NiZnAl4(100) slab (space group I422), slab thickness = 12.1 Å by LDA → calculated bandgap 0.0 eV
orthorhombic germanium monoselenide, two-dimensional crystal, 2-layer slab by HSE06@PBE → calculated bandgap 1.6 eV; vs experimental value: GeSe (Pnma): band gap = 1.26 eV (nanostructure, 4 layers, diffuse reflectance)
VSnS3Se (space group P21/m), sheet, 1 layer by LDA → calculated bandgap 0.0 eV
PbF4 (lead(IV) fluoride) (space group I4/mmm), two-dimensional crystal, 2-layer slab by HSE06@PBE → calculated bandgap 4.2 eV